Crystal & Space group & Case & Method & Remark & Result & experimental value \\
\hline
BiNbO4 & P-1 & - & r2SCAN & - & εs 48 & BiNbO4 (phase not stated): static permittivity = 41.5 (ceramic, at 4.8 GHz) \\
GaLuPd & Pnma & - & r2SCAN & - & atomic volume 19 Å3/atom & - \\
Cd₁₆HgS₈Se₁₆Zn₇ & Pm & - & HSEsol & - & formation energy from the elements -0.8 eV per atom & - \\
Ga₂La₂Pd₃(112) slab & Cmcm & - & r2SCAN & - & WF 3.4 eV & - \\
La3Zn4Ga4 & Immm & - & r2SCAN & - & formation energy from the elements -0.6 eV per atom & - \\
Bi2O2(TeO3) & Aem2 & orbitals: Bi O Te & r²SCAN+rVV10 & - & calculated minimum vertical gap of the isolated monolayer minus its band gap 0.00 eV; depth of the highest occupied state below the vacuum level in an isolated layer 5.70 eV; vacuum level offset ΔE_vac between the two sides of an isolated layer 0.00 eV; calculated ΔEg (free-standing 1L − bulk) 0.81 eV; net sheet magnetisation of a free-standing layer 0 μB per nm² & - \\
As₆Ca₅Ga₂ & Pbam & - & r2SCAN & - & lowest antisite pair formation energy 2.56 eV & - \\
ε-FeSi & P213 & - & r²SCANh & - & calculated electronic band gap 0.2 eV & band gap = 0.06 eV (electrical transport) \\
Gd₃InO & Pm3̄m & - & r²SCAN+rVV10 & - & maximum atomic magnetic moment μ_max 7.03 μB; spontaneous magnetization 0.00 T; abs(P(EF)) 0.00 %; energy of the lowest non-ferromagnetic order relative to the ferromagnetic state -20 meV per magnetic atom & - \\
Ca₃PbTe₄ & Cmmm & - & r²SCAN+rVV10 & - & formation energy from the elements -1.6 eV per atom & - \\
GdKNaO₅Ta & P4/nmm & - & r2SCAN & - & G 43 GPa; elastic modulus 110 GPa & - \\
Ba₈O₃₂RuSr₇ & P1 & - & r2SCAN & the magnetic order is undecided & maximum atomic magnetic moment μ_max 0.89 μB; spontaneous magnetization 0.03 T; energy of the lowest non-ferromagnetic order relative to the ferromagnetic state 0.0 meV per magnetic atom & - \\